First-principles data

Compound & Symmetry & Case & Theory & Remark & Result & expt. \\
\hline
Cs2PtF6 & Fm-3m & (110) surface, 12.7 Å film & vdW-DF-C09 & - & theoretical minimum direct band gap 2.410 eV & - \\
InAgBaP2(001) surface & C2/m & film thickness 9.1 Å & HSE06 hybrid DFT & - & theoretical minimum direct band gap 0.977 eV & - \\
L-Mg2NF(001) surface & - & film thickness 7.5 Å & DFT (PBEsol) & - & theoretical minimum direct band gap 2.011 eV & - \\
Ag3LiCl4 & I-42m & - & HSE06 hybrid DFT & - & theoretical minimum direct band gap 3.419 eV & - \\
B5As3Sb2 & C2 & - & HSE06 hybrid DFT & - & theoretical minimum direct band gap 2.506 eV; hole conductivity effective mass (directional harmonic mean) 0.226 m0 & - \\
Ag2GeS2Te(010) surface & Imm2 & film thickness 11.9 Å & HSE06 hybrid DFT & - & theoretical minimum direct band gap 1.111 eV & - \\
Cd4HgTe5 & I-4m2 & (100) surface, 9.2 Å film & rev-vdW-DF2 & - & theoretical minimum direct band gap 1.254 eV & bulk Cd4HgTe5 (alloy, F-43m): band gap 1.05 eV (300 K, optical transmission) \\
GeSiO4(010) surface & Pc & film thickness 7.1 Å & HSE06@PBE & - & theoretical minimum direct band gap 5.001 eV & - \\
Sr2AsCl(11-20) surface & R-3m & film thickness 4.5 Å & DFT (PBEsol) & - & theoretical minimum direct band gap 1.248 eV & - \\
Sb2SeTe2 & P2/m & free-standing 2D crystal, layer count 1 & DFT-LDA & - & theoretical minimum direct band gap 0.832 eV & bulk Sb2SeTe2 (alloy, R-3m): band gap 0.38 eV (4.2 K, infrared transmission) \\
BiCdKCl6(11-20) surface & P312 & film thickness 10.4 Å & r2SCAN meta-GGA & - & theoretical minimum direct band gap 3.736 eV & - \\
Sn4PtS10 & C2/m & sheet, 2 layers & HSE06+D3(BJ) & doubtful: differences from other cells or methods may come from unequal k-meshes, smearings or other settings & theoretical minimum direct band gap 2.466 eV & - \\
Al2O3(010) surface & C2/c & film thickness 11.5 Å & HSE06 hybrid DFT & - & theoretical minimum direct band gap 5.326 eV & bulk Al2O3 (hR10, R-3c): band gap 8.7 eV (ceramic, >99% purity) \\
CuYSTe & P21/c & - & HSE06 hybrid DFT & - & theoretical minimum direct band gap 1.184 eV & - \\
Ca2NCl(11-20) surface & P63/mmc & film thickness 3.6 Å & r2SCAN meta-GGA & - & theoretical minimum direct band gap 1.377 eV & - \\
H3CdSI3 & P1 & - & HSE06+D3 & - & theoretical minimum direct band gap 3.270 eV & - \\
SrAs(100) surface & Immm & film thickness 9.1 Å & DFT (PBEsol) & doubtful: the gap is so narrow that the bands may be crossed or inverted & theoretical minimum direct band gap 0.491 eV & - \\
SnGeSeTe(11-20) surface & R3m & film thickness 4.2 Å & HSE06@PBE & - & theoretical minimum direct band gap 1.813 eV & - \\
Zn2Cd2MgS5(010) surface & Cm & film thickness 3.9 Å & r2SCAN+D4 & - & theoretical minimum direct band gap 3.058 eV & - \\
K3NbSe2Te2 & Fmm2 & (110) surface, 16.2 Å film & HISS & - & theoretical minimum direct band gap 2.369 eV & - \\
Ru2SrO6(10-11) surface & P63/mcm & film thickness 4.1 Å & HSE06 hybrid DFT & - & theoretical minimum direct band gap 0.688 eV & bulk Ru2SrO6 (P-31m): band gap 0.4 eV (single crystal, 10 K, Ru L3 RIXS) \\
Ba2Se3(110) surface & I41md & film thickness 6.4 Å & rev-vdW-DF2 & - & theoretical minimum direct band gap 1.077 eV & - \\
NiBaF6 & R-3m & - & DFT (PBEsol) & - & theoretical minimum direct band gap 1.443 eV & - \\
VAgK2Se4 & Fddd & - & DFT-LDA & - & theoretical minimum direct band gap 1.056 eV & - \\